Calculated properties

formula & space group & case & measured & functional & remark & highest zone-center phonon [cm⁻¹] \\
\hline
cubic ZrGa$_{3}$ & Pm$\bar{3}$m & - & - & r2SCAN & without LO-TO splitting & 225 \\
hexagonal ordered AlSe$_{0.5}$S$_{0.5}$ & P$\bar{6}$m2 & - & - & PBE+D3(BJ) & without LO-TO splitting & 484 \\
hexagonal ZrSiC$_{2}$ & P6$_{3}$mc & - & - & PET-MAD-S 1.6 (machine-learned potential) & without LO-TO splitting & 828 \\
fluorite-type lutetium dihydride & Fm$\bar{3}$m & -1% (111) biaxial strain & unstrained LuH2 (Fm-3m): highest zone-centre phonon = 1200 cm⁻¹ (powder, Raman spectroscopy) & PBE & without LO-TO splitting & 1202 \\
tetragonal PbSnO$_{3}$ (lead metastannate) & P4mm & - & - & PBEsol & without LO-TO splitting & 645 \\
cubic CoAl$_{3}$ & Pm$\bar{3}$m & +3% [111] uniaxial strain, lateral dimensions fixed & - & PBE & without LO-TO splitting & 406 \\
W2SSeTe2 & P3m1, #156 & biaxial ε_∥ = +3%, (0001) plane & - & r²SCAN+D3(BJ) & without LO-TO splitting & 381 \\
trigonal Cd$_{2}$Zn$_{2}$S$_{3}$Te & P3m1 & - & - & MACE-MPA-0 (machine-learned potential) & without LO-TO splitting & 296 \\
cubic K$_{2}$LuAgI$_{6}$ & Fm$\bar{3}$m & - & - & PET-OMat-S (machine-learned potential) & without LO-TO splitting & 132 \\
hexagonal CsSr$_{2}$AsCl$_{2}$ & P$\bar{6}$m2 & - & - & PW91 & without LO-TO splitting & 178 \\
YInGa2O6 & P-3m1 & - & - & PBEsol & without LO-TO splitting & 677 \\
tetragonal ordered ZnS$_{0.5}$Se$_{0.5}$ & P$\bar{4}$m2 & - & - & PBEsol & without LO-TO splitting & 286 \\
trigonal ZrTe$_{2}$ (zirconium ditelluride) & P$\bar{3}$m1 & lattice fixed to that of RhTe$_{2}$ & - & PBE+D3(BJ) & without LO-TO splitting & 256 \\
rhombohedral SrAl$_{2}$SnO$_{6}$ & R32 & - & - & rigid-ion Morse (force field) & without LO-TO splitting & 877 \\
FeIr2Ni4Ge & P4/mmm & - & - & PBE & without LO-TO splitting & 263 \\
trigonal Cd$_{5}$ZnS$_{6}$ & P3m1 & +1% (0001) biaxial strain & - & PBEsol & without LO-TO splitting & 317 \\
antifluorite lithium telluride & - & P = 4 GPa & - & r2SCAN & without LO-TO splitting & 348 \\
hexagonal ordered Sc$_{0.5}$In$_{0.5}$N & P$\bar{6}$m2 & - & - & PET-OMat-S (machine-learned potential) & without LO-TO splitting & 529 \\
trigonal CoBr$_{2}$ (cobalt(II) bromide) & P$\bar{3}$m1 & - & - & rev-vdW-DF2 & without LO-TO splitting & 187 \\
orthorhombic SrCaPI & Pmm2 & - & - & MACE-MPA-0 (machine-learned potential) & without LO-TO splitting & 285 \\
tetragonal K$_{2}$MnCoF$_{6}$ & P4/mmm & - & - & PBEsol & not the ground state; without LO-TO splitting & 434 \\
GaTaC2 & P63mc & - & - & RPBE & without LO-TO splitting & 775 \\
trigonal ordered Hg$_{0.5}$Zn$_{0.5}$S & P3m1 & P = 1 GPa & - & Stillinger-Weber (force field) & without LO-TO splitting & 456 \\
cubic Sr$_{2}$PbHfO$_{6}$ & Fm$\bar{3}$m & - & - & SevenNet-l3i5 (machine-learned potential) & without LO-TO splitting & 792 \\